Calculated properties

1. BaSrBi2O6 in R3: HSE06 atomic volume 16.0 Å³ per atom
2. CsLiCd3O4 in Cm: r²SCAN E_f -1.34 eV per atom
3. Se in P-3m1: PBE ρ_calc 5.00 g/cm3, signed distance to the hull of all other phases (positive above) 172 meV/atom, crystal binding energy relative to isolated atoms 2.46 eV per atom [observed: Se (P3121): cohesive energy 227 kJ/mol (atomisation energy); Se (α, blue, hexagonal, P3121): density 4.79 g/cm³ (293 K)]
4. Na4TiS4 in P-421c: r2SCAN+rVV10 ρ_calc 2.21 g/cm3, signed distance to the hull of all other phases (positive above) -8 meV/atom, crystal binding energy relative to isolated atoms 3.86 eV per atom
5. Ba2Mg2PtZn5 in P4mm: r²SCAN E_f -0.31 eV per atom
6. AgBiI4 in P2/m: DD-RSH-CAM with spin-orbit coupling theoretical band gap Eg 1.79 eV [observed: AgBiI4 (rudorffite, hexagonal setting, R-3m): band gap 1.72 eV (powder, UV-vis diffuse reflectance)]
7. AgMnTe2 in I-42d, transition: Curie: r2SCAN linear response, Monte Carlo Curie point from linear-response theory 517 K
8. LaAl2Ge2 in P-3m1: r²SCAN bulk modulus 73 GPa
9. B4O5F2 in Cmc21: r²SCAN atomic volume 8.6 Å³ per atom
10. CaThF6 in Fm-3m: PBE0 magnetization M 0.00 μB per atom
11. CoMnO3 in Cmmm: r2SCAN+U atomic volume 10.0 Å³ per atom
12. PbAu2O2 in C2/c: r²SCAN bulk modulus 56 GPa